Simulation summary

[MACE-MPA-0 (machine-learned potential)] AgCl [F-43m]: volume per atom = 28.1 Å³/atom [experiment: AgCl (Fm-3m): volume = 21.33 Å³/atom (diffraction)]
[PBEsol] Ag2BiAsS4 [C2/m]: formation energy from the elements = -0.16 eV per atom
[BLYP+D3(BJ)] CuAg7O4 [R-3m], +2% biaxial strain in the (10-10) plane, other dimensions held: strain energy = 6.160 meV per atom, mean in-plane stress (negative in compression) = 2.729 GPa
[PBEsol] GeSi₂C₂Sn [Imm2], ε_biax = +1.5% in the (010) plane: calculated E_gap = 0.00 eV
[PBEsol] CuSbS₂O₈ [Pm]: volume per atom = 12.9 Å³/atom
[rev-vdW-DF2] Ge₂Si₃C₃Sn₂ [P3m1]: volume per atom = 16.7 Å³/atom
[PBE] strontium magnesium telluride (SrMgTe₄) [P2₁/c]: calculated E_gap = 1.37 eV
[LDA] ordered Mg₀.₅Cd₀.₅Se [I4̄2d]: elastic constant C33 = 71.35 GPa, elastic constant C44 = 23.39 GPa